DFT results

| Formula | Symmetry | Case | Functional | Remark | Result | experiment |
|---|---|---|---|---|---|---|
| ordered Hf0.5Zr0.5 | No. 187 | - | GGA-PBE | - | density of states within about 0.2 eV of the Fermi level 0.891 states/eV per atom; mean Fermi velocity 3.087 10⁵ m/s | - |
| GeO2 | No. 15 | (001) in-plane biaxial strain of +1.6% | GGA-PBE | doubtful | hole mass (harmonic mean over directions) 6.789 m_e | - |
| TiMo7 | No. 12 | uniaxially strained by -1% along [001] | DFT-LDA | - | density of states within about 0.2 eV of the Fermi level 0.497 states/eV per atom; uniaxial stress, positive in tension -2.754 GPa | - |
| Rh2O3(II)-type In2O3 | - | - | GGA-PBEsol | - | lattice constant a 7.977 Å; lattice constant b 5.528 Å; lattice constant c 5.615 Å; density 7.448 g/cm³; mean distance to the nearest neighbour 2.146 Å | a = 7.929, b = 5.482, c = 5.59 Å (powder, on the paper's own axes); In2O3 (cubic, Ia-3): density 7.18 g/cm³ (298 K) |
| WMo2ReS8 | No. 25 | uniaxially strained by -1.2% along [010] | GGA-PBE | - | density of states within about 0.4 eV of the Fermi level 0.241 states/eV per atom | - |
| ordered ZnS0.5Te0.5 | No. 156 | - | HSE06@PBE | - | calculated smallest direct gap 1.012 eV | - |
| ordered In0.5Al0.5N | No. 156 | - | GW (G₀W₀@LDA) | - | calculated smallest direct gap 2.016 eV | In0.5Al0.5N (alloy, wurtzite, P63mc): optical gap 2.56 eV (film, sputtered on sapphire, degenerate n-type 10^20-10^21 cm-3, Burstein-Moss shifted) |
| rhombohedral LaGaO3 | R-3c | +1.5% biaxial strain in the (0001) plane, other dimensions held | GGA-PBEsol | - | energy relative to the unstrained cell 6.616 meV/atom; mean in-plane stress, positive in tension 6.224 GPa | - |
| Sc2YGaN4 | No. 47 | - | PET-OMat-S (machine-learned potential) | - | shear modulus (Hill average) 104.1 GPa; Young's modulus (Hill average) 261.3 GPa; Poisson's ratio (Hill average) 0.255; longitudinal speed of sound in a polycrystal 7.744 km/s; transverse speed of sound in a polycrystal 4.441 km/s; elastic Debye temperature 641.9 K | - |
| Mn6GaSn | No. 187 | - | GGA-PBEsol | - | net magnetic moment 1.04 μB/atom | - |
| MgGe2TeO6 | No. 225 | - | RPBE | - | mean electron effective mass 0.33 m_e | - |
| ordered In0.25Ga0.75Se0.75S0.25 | No. 156 | at 1.5 GPa | DFT-LDA | - | mean electron effective mass 0.09 m_e | - |